Calculated properties

Compound	Symmetry	Theory	Remark	Formation energy [eV/atom]	experiment
Al$_3$As$_6$Ga$_4$N	R3m	DFT-r2SCAN	-	-0.43	-
AlC$_2$Hf$_4$Sn	P-6m2	DFT-r2SCAN	-	-0.83	-
AsMgO$_3$	R-3	SevenNet-0 (machine-learned potential)	-	-1.66	-
PtSrTa	P4/nmm	DFT-r2SCAN	-	-0.46	-
Al$_2$Br$_2$STe	P-1	DFT (LDA)	doubtful: it includes the strain energy of another functional's geometry	-1.04	-
Sr3S2Te	P-3m1	DFT-r2SCAN	-	-2.29	-
Ta2MoN3	P-62c	DFT-HSE06	-	-0.88	-
strontium hafnium oxide (SrHfO$_3$)	R-3	DFT-r2SCAN	-	-3.57	SrHfO3 (Pnma): formation enthalpy = -1784 kJ/mol, or -3.697 eV/atom (298 K, Kubaschewski's thermochemical tables)
Ni$_2$PdTi$_6$W$_3$	Immm	DFT (LDA)	doubtful: it includes the strain energy of another functional's geometry	-0.23	-
Cl$_6$CsInK$_2$	R3	DFT-PBEsol	-	-1.70	-
scandium oxysulphide (Sc$_2$O$_2$S)	C2/c	DFT-r2SCAN	-	-3.29	Sc2O2S (hexagonal, P63/mmc): formation enthalpy = -1828 kJ/mol (298 K)
InLuSe$_2$	Amm2	SevenNet-0 (machine-learned potential)	doubtful: it relaxed to a cell whose proportions differ from the given one's by over 8%	-1.03	-
AlOPTe$_3$	P1	DFT (LDA)	doubtful: it includes the strain energy of another functional's geometry	-0.59	-
Mo$_7$Rh	P4/mmm	MACE-MPA-0 (machine-learned potential)	-	0.08	-
AlCTi$_2$Y	P4/mmm	DFT-r2SCAN	-	-0.50	-
ordered AgIn$_{0.5}$Ga$_{0.5}$S$_2$	I-42m	DFT (LDA)	-	-0.61	-
Mg4Sn3GeP8	P1	DFT (LDA)	doubtful: it includes the strain energy of another functional's geometry	-0.26	-
Ru$_3$Sc$_2$Sn	P-3m1	DFT-PBEsol	-	-0.51	-
Mg2HfZn3	P4/mmm	DFT-r2SCAN	-	-0.14	-
Mo3In	P4/mmm	PET-MAD-S 1.6 (machine-learned potential)	doubtful: it relaxed to a cell whose proportions differ from the given one's by over 8%	0.27	-
Cd5HgO6	C2/m	optB88-vdW	doubtful: it includes the strain energy of another functional's geometry	-1.08	-
Ca$_4$Zn	I4/mmm	DFT-PBEsol	-	-0.08	-
ZrPtSSe3	Pm	DFT (LDA)	doubtful: it includes the strain energy of another functional's geometry	-0.85	-
CdSnAsSb	R3m	r2SCAN+D3(BJ)	-	-0.10	-
GaPt$_2$Sc	I4/mmm	DFT-HSE06	-	-1.17	-
Li$_2$PbSe$_2$	P-3m1	PET-OMAD-S (machine-learned potential)	-	-0.95	-
Cu3Ag3O2	P1	MS-B86bl	doubtful: it includes the strain energy of another functional's geometry	-0.02	-
RuGa2	P4/mmm	PET-OMat-S (machine-learned potential)	-	-0.30	RuGa2 (Fddd): formation enthalpy = -123 kJ/mol (powder, high-temperature direct synthesis calorimetry)
Ir$_3$O$_8$Ru	R-3	DFT-PBEsol	-	-0.88	-
Ga$_7$Zr	Fm-3m	DFT-PBEsol	-	-0.20	-
As$_4$Ga$_7$PSb$_2$	R3m	DFT-PBEsol	-	-0.23	-
Au$_3$Ta	P4/nmm	DFT-HSE06	-	-0.01	-